## Sr2AlNbO6 in P4/mmm
r2SCAN results
calculated band gap: 0.80 eV

## trigonal Al3PAs2 in P3m1, (11-20) facet, 6.0-Å-thick slab
HSEsol results
calculated band gap: 1.00 eV

## orthorhombic MgZnSiO4 in Imma
PBE0@PBE results
calculated band gap: 5.63 eV

## bcc Ta, (110) facet, 4.7-Å-thick slab
r2SCAN results
calculated band gap: 0.00 eV
expt.: bulk Ta (Im-3m): band gap = 0 eV (a metal, no gap)

## Mg2PCl in P3m1, (11-20) surface, 11.9 Å film
HSE06@PBE results
calculated band gap: 2.32 eV

## monoclinic Na8Tl2ClF7Br2 in Pm
PBEsol results
calculated band gap: 0.73 eV

## rhombohedral In2NSb in R3m, (11-20) facet, 7.8-Å-thick slab
PBEsol+D3(BJ) results
calculated band gap: 0.00 eV

## In3Al2N5 in Cm
PBEsol results
calculated band gap: 0.69 eV
expt.: Al0.40In0.60N (alloy, P63mc): optical gap = 2.3 eV (film, 298 K, apparent gap, high residual carrier concentration, optical transmittance)

## AlN in Fm-3m, (001) surface, 8.1 Å film
PBE results
calculated band gap: 3.28 eV
expt.: bulk AlN (wurtzite, P63mc): band gap = 6.1 eV (single crystal, 1.7 K, optical reflectance plus estimated exciton binding energy)

## orthorhombic Na4ZnCdS4 in I222
B3LYP results
calculated band gap: 3.48 eV

## tetrarooseveltite (BiAsO4), (001) facet, 8.9-Å-thick slab
PBE results
calculated band gap: 2.55 eV

## monoclinic Ge2SnSiO8 in Pm
r2SCAN results
calculated band gap: 2.49 eV

## TaSi in Cmmm
PBE results
calculated band gap: 0.00 eV

## cubic Pd12InPb3 in Im-3m
r2SCAN results
calculated band gap: 0.00 eV

## ferroelectric LiNbO3, (11-20) facet, 5.1-Å-thick slab
HSE06@PBE results
calculated band gap: 5.51 eV
expt.: bulk LiNbO3 (R3c): band gap = 4.0 eV (approximate)

## HfSnO4 in P21/m, (010) surface, 6.9 Å film
RPBE results
calculated band gap: 2.89 eV

## tetragonal LaAgOS in P4/nmm, (100) facet, 8.2-Å-thick slab
PBE results
calculated band gap: 1.37 eV

## B1 KI, (001) facet, 7.0-Å-thick slab
PBE results
calculated band gap: 3.97 eV
expt.: bulk KI (rocksalt, Fm-3m): band gap = 6.0 eV

## orthorhombic CdBrCl in Pmm2
HSE06 results
calculated band gap: 3.42 eV

## CrSBr in Pmmn, sheet, 1 layer
LDA results
calculated band gap: 0.36 eV
expt.: CrSBr (Pmmn): optical gap = 1.33 eV (film, 2 layers, 4 K, micro-photoluminescence)

## orthorhombic ZnIn2Se4 in Aem2
HSE06@PBE results
calculated band gap: 1.74 eV
expt.: ZnIn2Se4 (I-4): band gap = 1.82 eV

## cubic NaAg3Li4S4 in P-43m
HSE06 results
calculated band gap: 2.14 eV

## orthorhombic IrNiGeSi in Pmm2, (110) facet, 9.1-Å-thick slab
r2SCAN+rVV10 results
calculated band gap: 0.00 eV

## CdHgSTe in R3m, (11-20) surface, 4.5 Å film
PBE results
calculated band gap: 1.53 eV